Simulation summary

Sn3NbS8 [P-3m1] | r2SCAN+D3(BJ) | density of states within about 0.4 eV of the Fermi level 0.287 states/eV per atom
PbSn4Si3 [R3m] | PET-OMat-S (machine-learned potential) | volume 30.8 Å³/atom
Pb2HfBaO6 [P4mm] | LDA | theoretical band gap 0.45 eV
alpha-germanium selenide [Pnma] | r2SCAN+rVV10 | lowest optical phonon at the zone centre (negative if imaginary) 33.43 cm⁻¹
Al3RhCa2 [R-3m] | HSE06 | density of states within about 0.2 eV of the Fermi level 0.383 states/eV per atom
PtRb2O2 [Immm] | SevenNet-l3i5 (machine-learned potential) | shear modulus (Hill average) 18.64 GPa | Young's modulus (Hill average) 49.19 GPa | Poisson's ratio (Hill average) 0.320 | longitudinal speed of sound in a polycrystal 3.234 km/s | transverse speed of sound in a polycrystal 1.665 km/s | elastic Debye temperature 205.7 K
Ni3Rh2 [Immm], (100) plane strained biaxially by -1.5% | HSE06 | volume 12.4 Å³/atom
Si2S3O [C2] | LDA | energy of mixing from SiS2 and SiO2 in the I-42d structure 69.38 meV/atom
Li2GeF6 [P-31m] | SevenNet-0 (machine-learned potential) | volume 10.2 Å³/atom; vs expt.: Li2GeF6 (P321): volume 10.48 Å³/atom (diffraction)
Mg3ZnCl8 [C2] | WC (remark: doubtful: it includes the strain energy of another functional's geometry) | energy of formation -1.66 eV/atom
Ti2NbGe6 [C222] | AM05 | energy of formation -0.52 eV/atom
Zn2In [R-3m] | HSE06 | lowest optical phonon at the zone centre (negative if imaginary) 108.6 cm⁻¹
AuCuTlRbI4 [C2] | rev-vdW-DF2 | hole mass (harmonic mean over directions) 1.769 m_e | shear modulus (Hill average) 3.96 GPa | Young's modulus (Hill average) 10.70 GPa | highest zone-centre vibration of the computed cell 237.3 cm⁻¹ | Poisson's ratio (Hill average) 0.349 | longitudinal speed of sound in a polycrystal 1.740 km/s
Al5Cu2Ru3 [P4/mmm] | r²SCAN | density 7.123 g/cm³ | mean distance to the nearest neighbour 2.552 Å | lattice constant a 2.998 Å | lattice constant c 14.66 Å | mean distance from the Cu site to its 14 nearest neighbours 2.753 Å
LiNbO3-type ZnSnO3 [R3c] | r²SCAN | theoretical band gap 2.00 eV; vs expt.: band gap 3.4 eV
Co3ZnGe2 [P6/mmm] | HSE06 | net moment 0.63 μB/atom
InRhLi2 [F-43m] | HSE06 | density of states within about 0.2 eV of the Fermi level 0.300 states/eV per atom | mean Fermi velocity 8.983 10⁵ m/s
GaZn2Sc3 [P-3m1], (0001) plane strained biaxially by -1.6% | PBEsol | lowest optical phonon at the zone centre (negative if imaginary) 100.9 cm⁻¹
Mg2Si2PSbAs2 [C2], (001) plane strained biaxially by +3% | PBEsol (remark: doubtful) | mean electronic relative permittivity 11.25 | long-wavelength refractive index (mean over directions) 3.354
Ag2KPTe4 [I-42m] | CAM-B3LYP+SOC | volume 34.3 Å³/atom
BeMgGe2P4 [I-4], (110) plane strained biaxially by -1% | HSE06 | theoretical smallest direct gap 1.860 eV | energy relative to the unstrained cell 2.125 meV/atom | mean in-plane stress, positive in tension -1.744 GPa
cadmium cyanamide [R-3m], +1.2% [11-20]/[1-100] shear strain | LDA (remark: without LO-TO splitting) | top optical phonon 2057 cm-1
PtZrY [P4/nmm] | PBEsol | energy of formation -0.80 eV/atom
Li3TaSe2Te2 [Cmm2] | r²SCAN (remark: doubtful) | hole mass (harmonic mean over directions) 1.206 m_e
Cu2Ca2NAs [P-6m2] | PET-OMAD-S (machine-learned potential) | energy of formation -0.43 eV/atom
3R-molybdenum diselenide [R3m], (0001) plane strained biaxially by +1.2% | r2SCAN+D3(BJ) | energy relative to the unstrained cell 3.816 meV/atom | mean in-plane stress, positive in tension 2.587 GPa
ordered Sn0.125Si0.875 [I-42m], using the GeSi7 cell parameters | HSE06 | theoretical band gap 0.89 eV
MnAuCsTe2 [Cmme], using the CsAuHgTe2 cell parameters | MACE-MPA-0 (machine-learned potential) (remark: without LO-TO splitting) | top optical phonon 201 cm-1
Co2CaGeP [I4mm] | PBEsol | resistivity times mean free path, ρλ (in the basal plane) 14.35 10⁻¹⁶ Ω m² | resistivity times mean free path, ρλ (along c) 12.84 10⁻¹⁶ Ω m² | Poisson's ratio (Hill average) 0.232 | longitudinal speed of sound in a polycrystal 6.055 km/s | transverse speed of sound in a polycrystal 3.577 km/s | elastic Debye temperature 483.5 K
Zn2Cd4SeS3Te2 [C2] | MACE-MPA-0 (machine-learned potential) | volume 27.7 Å³/atom
Ru3Ti2Sb2 [R3m] | HSE06 | theoretical smallest direct gap 1.441 eV
strontium metatantalate [P-31m] | optB86b-vdW | volume 14.4 Å³/atom; vs expt.: SrTa2O6 (Pnma): volume 13.12 Å³/atom (diffraction)